DFT results

compound  space group  system  functional  result  observed
Cd3Y4Fe2  P2/m  on the lattice of Mg3Y4Fe2  HSE06  computed band gap 0.00 eV  -
1T-palladium diselenide  -  -  WC  near-Fermi-level density of states (DOS, window half-width ≈ 0.2 eV) 0.411 states/eV per atom; average electron speed at the Fermi level 5.095 10⁵ m/s  -
molybdenum diselenide (MoSe2)  P-6m2  P = 1 GPa  r2SCAN+D3(BJ)  electron effective mass 0.64 mₑ  MoSe2 (P63/mmc): electron mass 0.8 m_e (monolayer)
B1 niobium carbide  -  -  PBEsol  cell volume per atom 11.0 A^3/atom  volume 11.16 Å³/atom (diffraction)
TiNb2AlC2  P63/mmc  -  LDA  cell volume per atom 12.6 A^3/atom  -
TaFeAgO6  P312  -  rMS-RPBEl  total magnetic moment per atom 0.26 μ_B/atom  -
PtAuAg2  R-3m  +2.4% uniaxial strain along [0001]  PBEsol  cell volume per atom 16.3 A^3/atom  -
fluorine (F)  R-3m  P = 6 GPa  LDA  electron effective mass 1.21 mₑ  -
SmAuGe  Cmc2_1  (0001)-plane biaxial strain: -2%  PBEsol  unit-cell edge length a 4.347 Å; length of lattice vector b 7.535 Å; length of lattice vector c 7.977 Å; mass density 10.68 g/cm³; ⟨dNN⟩ 2.718 Å; min. Au–1NN distance 2.528 Å  -
Fe6IrAl  R-3m  -  PBEsol  computed band gap 0.00 eV  -
LuInSe2  R-3m  -  r2SCAN  C13 25.67 GPa; C33 75.81 GPa; C44 23.51 GPa; Poisson's ratio (Hill) 0.254; isotropic aggregate VP 3.316 km s⁻¹; polycrystalline shear wave velocity 1.905 km s⁻¹  -
Bi2FeAlO6  P4/mmm  -  r2SCAN+rVV10  reflectance (589 nm) 27.93 %; real refractive index (589 nm) 3.241; 589 nm extinction coefficient 0.027; real refractive index (193 nm) 1.764; 193 nm extinction coefficient 2.224  -
Cr3As  Pm-3n  -  r2SCAN  cell volume per atom 11.7 A^3/atom  -
Co2Mg3  P-3m1  -  PBEsol+SOC  near-Fermi-level density of states (DOS, window half-width ≈ 0.2 eV) 1.272 states/eV per atom; maximum local spin moment 1.070 μB; maximum on-site orbital magnetic moment (absolute value) 0.107 μB  -
BaIn3  Pm-3m  -  PBEsol  E_f -0.29 eV/atom  -
magnesium tin nitride (MgSnN2)  Cm  -  PBEsol  bulk modulus 127 GPa  -